crystal & space group & system & expt. & functional & remark & result \\
\hline
HfZrTiGeO₈ & Pmmm & - & - & GGA-PBE & - & mean distance from Zr to its 6 nearest neighbours 2.096 Å \\
(010)-oriented TiO₂ surface & Pnma & 3.8-Å-thick slab & bulk TiO2 (anatase, I41/amd): band gap = 3.2 eV & GGA-PBE & - & calculated band gap 3.59 eV \\
Pt6Si3Ge & C2/m & - & - & r2SCAN meta-GGA & doubtful: it includes the strain energy of another functional's geometry & energy of mixing from Pt3Ge2 and Pt3Si2 in the Cmcm structure -5.161 meV/atom \\
MgCl2 & Pmma & sheet, 1 layer & - & DFT-LDA & - & ionization energy 7.85 eV \\
InS & C2/m & sheet, 5 layers & - & PBE+D3(BJ) & - & ionization energy 5.59 eV \\
(100)-oriented ordered Ga₀.₂Al₀.₈P surface & I-4 & 4.4-Å-thick slab & - & r2SCAN meta-GGA & - & ionization energy 5.98 eV \\
ZrSiS & P4/nmm & - & volume = 16.86 Å³/atom (diffraction) & PET-OMAD-S (machine-learned potential) & - & volume 16.6 Å³ per atom \\
InGaZnO₄ & R3m & N substituting for O (NO) (next to 3 In and 1 Zn), 25% N substitution & - & SCAN & - & net spin moment of the cell 1 μB; largest spin moment on one atom 0.681 μB \\